Simulation summary

With r²SCAN, we obtain for PbEuCl4 [P4/mmm, tetragonal] a largest atomic magnetic moment of 6.90 Bohr magnetons, a Js of 0.48 T and a lowest energy among non-FM spin configurations, referenced to FM of 0.0 meV per magnetic atom.

Experimentally, RbMnCl3 (phase not stated) has an ordered moment of 4.2 μB (for Mn, 4.2 K, from (102) magnetic line, neutron diffraction). With r2SCAN+U+rVV10, we obtain for rubidium trichloromanganate (RbMnCl3) [Pnma, orthorhombic] a largest atomic magnetic moment of 4.46 Bohr magnetons, a Js of 0.00 T and a lowest energy among non-FM spin configurations, referenced to FM of -41 meV per magnetic atom.

With r²SCAN, we obtain for Li10Cu2O7 [I-4m2] a largest atomic magnetic moment of 0.60 Bohr magnetons, a Js of 0.00 T and a lowest energy among non-FM spin configurations, referenced to FM of -10.8 meV per magnetic atom.

Calculations on FePtSb [F-43m] with r²SCAN yield a largest atomic magnetic moment of 3.48 Bohr magnetons, a Js of 0.00 T and a lowest energy among non-FM spin configurations, referenced to FM of -197 meV per magnetic atom.

Calculations on CrFe2GaGe2 [Cmmm, orthorhombic] with r²SCAN yield a largest atomic magnetic moment of 2.26 Bohr magnetons, a Js of 0.79 T, an absolute spin polarisation at the Fermi level of 38 % and a lowest energy among non-FM spin configurations, referenced to FM of 12.5 meV per magnetic atom.

Calculations on Ni4TeSe3 [Pmm2] with r²SCAN yield a largest atomic magnetic moment of 1.08 Bohr magnetons, a Js of 0.00 T and an absolute spin polarisation at the Fermi level of 0.0 %.

With r²SCAN, we obtain for MnAs8Te [P2_1/m, monoclinic] a largest atomic magnetic moment of 4.09 Bohr magnetons, a Js of 0.00 T and a lowest energy among non-FM spin configurations, referenced to FM of -382 meV per magnetic atom.

With r²SCAN, we obtain for CaVO2(SO3) [P-1] a largest atomic magnetic moment of 0.88 Bohr magnetons, a Js of 0.00 T and a lowest energy among non-FM spin configurations, referenced to FM of -1811.9 meV per magnetic atom.

With r²SCAN, we obtain for Li5Mn6N6 [C222, orthorhombic] a largest atomic magnetic moment of 3.29 Bohr magnetons, a Js of 0.00 T and an absolute spin polarisation at the Fermi level of 0.0 %.

With r²SCAN, we obtain for CaEu4Cl4F6 [I4/mmm, tetragonal] (remark: the magnetic order is undecided) a largest atomic magnetic moment of 6.76 Bohr magnetons, a Js of 1.20 T and a lowest energy among non-FM spin configurations, referenced to FM of 0.0 meV per magnetic atom.

In experiments on Rh2MnGe (Fm-3m), the saturation moment per atom is 1.155 μB (saturation magnetisation). Calculations on Rh2MnGe [I4/mmm, tetragonal] with r²SCAN (remark: the magnetic order is undecided) yield a largest atomic magnetic moment of 3.90 Bohr magnetons, a Js of 1.05 T, an absolute spin polarisation at the Fermi level of 71 % and a lowest energy among non-FM spin configurations, referenced to FM of 0.0 meV per magnetic atom.

Calculations on BaYCuCoO5 [P4/mmm] with r2SCAN+rVV10 yield a largest atomic magnetic moment of 2.53 Bohr magnetons, a Js of 0.04 T, an absolute spin polarisation at the Fermi level of 40 % and a lowest energy among non-FM spin configurations, referenced to FM of -88.1 meV per magnetic atom.